AgPdCaBa (C2) / HISS / calculated electronic band gap: 0.00 eV
Zn₃Ni₇(100) slab (C2/m), 12.4 Å thin film / hybrid DFT (HSE06) / calculated electronic band gap: 0.00 eV
Ga2BAs3 (I-4m2), (100) surface, 5.6 Å film / hybrid DFT (HSE06) / calculated electronic band gap: 0.00 eV
BiMg₈(100) slab (I4/mmm), 9.7 Å thin film / HSEsol+SOC / calculated electronic band gap: 0.00 eV
Ca2Mg3La (P4/mmm), (110) surface, 11.0 Å film / DFT (LDA) / calculated electronic band gap: 0.00 eV
WCo2Al (P4/mmm), (110) surface, 5.7 Å film / WC / calculated electronic band gap: 0.00 eV
M-TaYO₄ (C2/c) / r2SCAN+rVV10 / calculated electronic band gap: 4.64 eV; vs expt.: band gap = 5.0 eV (transmittance)
CuCo₃, (112̄0)-oriented film, approximately 7 Å thick, {110} in cubic notation, with platinum replacing the outermost copper / hybrid DFT (HSE06) / calculated electronic band gap: 0.00 eV